compound & symmetry & case & functional & remark & result & measured \\
\hline
GaAu$_2$Mn & Fm$\bar{3}$m & - & OFR2 & - & density of states within about 0.2 eV of the Fermi level 0.398 states/eV per atom; mean Fermi velocity 8.288 10⁵ m/s; spin polarisation near the Fermi level -22.38 %; largest spin moment on one atom 3.913 μB & - \\
ZnLu$_2$Ge$_2$ & Immm & - & DFT-HSE06 & - & elastic Debye temperature 285.0 K & - \\
Al$_4$CoMgO$_8$ & F$\bar{4}$3m & - & B1WC & - & theoretical band gap 4.05 eV & - \\
IrF3 & R-3c & - & mBJ & - & hole mass (harmonic mean over directions) 2.755 m_e & - \\
Cu$_5$Pt & Cmmm & at 5 gigapascals & SevenNet-l3i5 (machine-learned potential) & - & shear modulus (Hill average) 53.86 GPa; Young's modulus (Hill average) 148.7 GPa; Poisson's ratio (Hill average) 0.380; longitudinal speed of sound in a polycrystal 4.882 km/s; transverse speed of sound in a polycrystal 2.147 km/s; elastic Debye temperature 313.9 K & - \\
Nb$_{12}$Li$_7$S$_{24}$ & P$\bar{1}$ & - & DFT-r2SCAN & - & theoretical band gap 0.00 eV & - \\
In2Si2O7 & C2/m & -0.8% uniaxial strain along [001] & DFT-HSE06 & - & longest distance from Si to its first shell of neighbours 1.633 Å; mean transverse strain 0.275 % & - \\
Al$_2$Cu$_2$IrPt & Fmm2 & - & PET-OMat-S (machine-learned potential) & - & formation energy -0.17 eV per atom & - \\
InBa$_2$P$_2$ & Cmc2$_1$ & (001)-plane biaxial strain: +1.5% & DFT-r2SCAN & doubtful & density of states within about 0.2 eV of the Fermi level 0.291 states/eV per atom & - \\
AlGaO$_3$ & P2/m & - & SevenNet-0+D3(BJ) (machine-learned potential) & - & volume 13.5 Å³ per atom & - \\
WMoTa$_2$Si$_2$C$_6$ & Cm & (001)-plane biaxial strain: -1.2% & DFT-HSE06 & - & volume 12.1 Å³ per atom & - \\
Au$_5$Mn$_2$ & C2/m & spin-polarized, FM & DFT-r2SCAN & - & volume 16.9 Å³ per atom & Au5Mn2 (C2/m): volume = 16.67 Å³/atom (diffraction) \\
C$_8$H$_7$BrO$_2$Ru & P$\bar{1}$ & at 4 gigapascals & r²SCAN+D3(BJ) & - & volume 9.7 Å³ per atom & C8H7BrO2Ru (P-1) at ambient pressure: volume = 12.71 Å³/atom (298 K, diffraction) \\
NTe & Cmcm & initial space group P21/c & DFT-HSE06 & - & theoretical band gap 0.00 eV & - \\
HfZr3Sn2As2 & P3m1 & - & DFT-PBEsol & - & volume 21.5 Å³ per atom & - \\
GaCu$_2$La & P6$_3$/mmc & - & DFT-PBEsol & - & formation energy -0.32 eV per atom & - \\